Calculations on the (112̄0) facet of AlBP₂ [P3m1] (10.5 Å thick film) with GGA-PBE yield a conduction band minimum below the vacuum level of 4.1 eV.

Calculations on the (101̄0) facet of AsB₆N₃P₂ [P31m] (13.0 Å thick film) with GGA-PBE yield a conduction band minimum below the vacuum level of 4.0 eV.

With r2SCAN meta-GGA, we obtain for the (100) facet of Ge₂SiSn [Pmn2₁] (4.1 Å film with H-terminated surfaces) a conduction band minimum below the vacuum level of 2.9 eV.

With GGA-PBEsol, we obtain for the (010) facet of Ba₂LaNbO₆ [C2/m] (6.1 Å thick film) a conduction band minimum below the vacuum level of 1.7 eV.

With GGA-PBE, we obtain for the (10-10) surface of wurtzite CdTe [P63mc] (16.2 Å film) a conduction band minimum below the vacuum level of 4.2 eV. As measured, CdTe (F-43m) has an electron affinity of 4.5 eV (300 K).

With GGA-PBEsol, we obtain for the (010) facet of hafnium titanate [Pc] (10.5 Å thick film) a conduction band minimum below the vacuum level of 4.8 eV.

With HSEsol, we obtain for the (101) facet of bismuth oxyselenide [I4/mmm] (11.2 Å thick film) a conduction band minimum below the vacuum level of 3.2 eV.

With GGA-PBEsol, we obtain for the (100) surface of orthorhombic LaScO3 [Pnma] (8.6 Å film) a conduction band minimum below the vacuum level of 2.1 eV.

With GGA-PBE, we obtain for the (112̄0) facet of AsGa₂P [P3m1] (7.8 Å thick film) a conduction band minimum below the vacuum level of 3.8 eV.

With DFT-LDA, we obtain for the (010) surface of GaAl4P4As [Cm] (5.9 Å film) a conduction band minimum below the vacuum level of 5.3 eV.

Calculations on the (112̄0) facet of Ge₃Sn [R3m] (8.3 Å film with H-terminated surfaces) with GGA-PBEsol yield a conduction band minimum below the vacuum level of 3.7 eV.

With WC, we obtain for the (010) facet of ditantalum pentoxide [Cmmm] (6.5 Å thick film) a conduction band minimum below the vacuum level of 4.0 eV. In the lab, Ta2O5 (phase not stated) shows an electron affinity of 3.3 eV.

Calculations on the (110) facet of 3C-carborundum [F4̄3m] (6.2 Å film with H-terminated surfaces) with rVV10 yield a conduction band minimum below the vacuum level of 2.7 eV.

With GGA-PBE, we obtain for the (110) surface of HfSiO4 [I41/amd] (9.3 Å film) a conduction band minimum below the vacuum level of 3.3 eV.

With GGA-PBE, we obtain for the (0001) surface of GeSb2Se2Te2 [R-3m] (13.0 Å film) a conduction band minimum below the vacuum level of 3.6 eV.

With rev-vdW-DF2, we obtain for an ultrathin sheet of Se₂SnZn [R3m] (thickness 1 layer) (remark: doubtful) a conduction band minimum below the vacuum level of 5.0 eV.

With GGA-PBE, we obtain for the (010) facet of AlGaSb₂ [Pmc2₁] (15.2 Å thick film) a conduction band minimum below the vacuum level of 4.0 eV.

Calculations on an ultrathin sheet of orthorhombic germanium(II) selenide (N = 2 layers) with rev-vdW-DF2 yield a conduction band minimum below the vacuum level of 3.7 eV. When GeSe (Pnma) is measured, the electron affinity is 4.27 eV (ionisation energy less the band gap).

With GGA-PBEsol, we obtain for the (010) facet of AlAsGa₂Sb₂ [Imm2] (8.5 Å thick film) a conduction band minimum below the vacuum level of 4.1 eV.

With DFT-LDA, we obtain for the (010) facet of AlB₂N₃ [Cm] (5.3 Å thick film) a conduction band minimum below the vacuum level of 2.9 eV.

Calculations on the (10-10) surface of InAlO3 [P63/mmc] (8.5 Å film) with DFT-LDA yield a conduction band minimum below the vacuum level of 4.8 eV.

With HSE06 hybrid DFT, we obtain for a sheet of Tl2O [R-3m] (2 layers) a conduction band minimum below the vacuum level of 3.8 eV.

With GGA-PBEsol, we obtain for Si_Sb in a sheet of BiSbTe₃ (+0.8% in-plane biaxial strain, 14.3% Si doping) a conduction band minimum below the vacuum level of 4.9 eV.

With RPBE, we obtain for the (112̄0) facet of Al₂AsP [R3m] (7.9 Å thick film) a conduction band minimum below the vacuum level of 4.2 eV.

With revPBE, we obtain for an ultrathin sheet of Ge₃H (outermost H replaced by Cl) a conduction band minimum below the vacuum level of 5.6 eV.

With PBE+D4, we obtain for the (112̄0) facet of lithium aluminum disulfide [R3m] (7.6 Å thick film) a conduction band minimum below the vacuum level of 3.5 eV.

Calculations on the (100) facet of AsLiN₄NaP [I4̄] (12.4 Å thick film) with GGA-PBE yield a conduction band minimum below the vacuum level of 3.3 eV.

With GGA-PBEsol, we obtain for the (112̄0) facet of Al₂CaPbSi [P3m1] (4.3 Å thick film) a conduction band minimum below the vacuum level of 3.6 eV.

Calculations on the (001) facet of O₅Sc₂Sn [Cmcm] (5.2 Å thick film) with DFT-LDA yield a conduction band minimum below the vacuum level of 2.2 eV.

With DFT-LDA, we obtain for an ultrathin sheet of β-gallium monosulfide [P6₃/mmc] (thickness 1 layer) a conduction band minimum below the vacuum level of 4.0 eV.

With DFT-LDA, we obtain for the (112̄0) facet of CdHgSTe [P3m1] (6.6 Å thick film) a conduction band minimum below the vacuum level of 4.4 eV.

With GGA-PBE, we obtain for the (100) facet of Cd₂SSe [Pmn2₁] (8.6 Å thick film) a conduction band minimum below the vacuum level of 4.4 eV.